Calculated properties

HSE06 predicts that Ba3 O9 Sc4 in R3 (fixed Ba3Y4O9 cell) has a calculated minimum direct energy gap of 4.894 eV.

LDA gives ZnAsSe2S in P-1 (remark: doubtful) a m_h* (harmonic average over directions) of 0.644 m0.

SCAN predicts that Al3 As2 P1 in P3m1 (-1% strain applied along the [1-100] axis) has a calculated electronic band gap of 1.6 eV.

rVV10 predicts that 1T-PtSe2 in P-3m1 (+1.5% uniaxial strain along [11-20], other dimensions held) has a calculated electronic band gap of 0.0 eV. In experiments on PtSe2 (1T, P-3m1), the band gap is 0.62 eV (film, bilayer, scanning tunneling spectroscopy).

HSEsol predicts that B1 Nb1 O4 in F-43m ((001) in-plane biaxial strain of -1%) has a calculated minimum direct energy gap of 6.274 eV.

r2SCAN predicts that Ba1 C2 N2 S2 in C2/c has a calculated electronic band gap of 4.4 eV.

optB88-vdW gives Fe6 Ge1 La3 Si2 in C2/m a total magnetic moment per atom of 0.7 Bohr magnetons per atom.

PBEsol gives Y2GeO5 in Cmc21 a frequency of the lowest Γ-point optical mode (negative values denote imaginary frequencies) of 86.53 cm^-1, a mean electronic dielectric constant ε_∞ of 4.108 and a directionally averaged long-wavelength refractive index of 2.027. Experiment gives Y2GeO5 (phase not stated) a refractive index of 1.848.

r2SCAN predicts that La1 Si2 Sr1 Zn2 in C2/m has an a-axis length of 7.333 Å, a b-axis lattice constant of 4.237 Å, a unit-cell parameter c of 8.954 Å, a theoretical density of 4.936 g/cc, a mean NN distance of 2.730 Å and an average distance d_avg from Sr to the 12 nearest atoms of 3.387 Å.

PBEsol gives ordered GaP0.5As0.5 in P3m1 ((0001) in-plane biaxial strain of -0.5%) a calculated electronic band gap of 0.9 eV. In the lab, unstrained GaP0.5As0.5 (alloy, F-43m) shows a band gap of 2.05 eV.

MACE-MPA-0 (machine-learned potential) predicts that Al2 C1 S1 in I-42d has a formation energy of -0.6 eV/atom.

MACE-MPA-0 (machine-learned potential) gives Ir1 Si1 Ti1 in P-62m a formation energy of -1.0 eV/atom.

mBJ gives I1 O3 Rb1 in R3m a calculated electronic band gap of 4.0 eV. When it is measured, the band gap is 4.0 eV (powder).

r2SCAN predicts that MgAl2GeN4 in I-42m has a theoretical density of 3.895 g/cc, a mean NN distance of 1.900 Å, an a-axis length of 4.498 Å, a unit-cell parameter c of 8.719 Å and an average nearest-neighbor distance at the 4-coordinate Mg site of 2.053 Å.

HSE06 predicts that Al1 Co1 Nb1 Ni1 in F-43m (external pressure of 4.5 GPa) has a calculated electronic band gap of 0.0 eV.

HSE06 predicts that Cs1 H2 I4 K1 in I422 has a volume per atom of 41 Å³/atom.